{"compound": "yttrium scandate", "space_group": "Ibca", "system": "F interstitial (F_i)", "method": "r2SCAN, against HSE06's band edges", "donor ionization energy [eV]": 4.26, "ionization energy of the deepest defect level, measured from the nearer band edge [eV]": 1.35, "defect acceptor level above the valence band edge [eV]": 1.35}
{"compound": "Zr3AsTe3", "space_group": "P63/m", "method": "r2SCAN", "compression modulus [GPa]": 50}
{"compound": "HoAu2Zn9 (210)", "space_group": "I41/amd", "method": "r2SCAN", "specific surface energy [J/m2]": 1.11}
{"compound": "calcium metaniobate", "space_group": "Pbcn", "method": "r2SCAN", "ρ [g cm⁻³]": 4.72, "decomposition energy ΔEd (compound minus competing phases) [meV/atom]": -34, "cohesive energy per atom [eV atom⁻¹]": 6.68, "observed": "density 4.78 g/cm³ (orthorhombic, single crystal, X-ray density, X-ray diffraction)"}
{"compound": "antiperovskite Ba3SnO", "space_group": "Pm-3m", "method": "r2SCAN+rVV10", "average volume per atom [A^3/atom]": 32.1, "observed": "volume 32.34 Å³/atom (diffraction)"}
{"compound": "Sr4NiRe2O12", "space_group": "R-3m", "method": "r2SCAN", "remark": "the magnetic order is undecided", "net magnetization [μB per atom]": 0.00}
{"compound": "CaFeTeO6", "space_group": "C2", "method": "HSE06", "theoretical energy gap [eV]": 2.08}
{"compound": "brookite TiO2", "space_group": "Pbca", "method": "r2SCAN", "E_f [eV atom⁻¹]": -3.32, "observed": "formation enthalpy -941.8 kJ/mol, or -3.254 eV/atom (brookite, 298 K)"}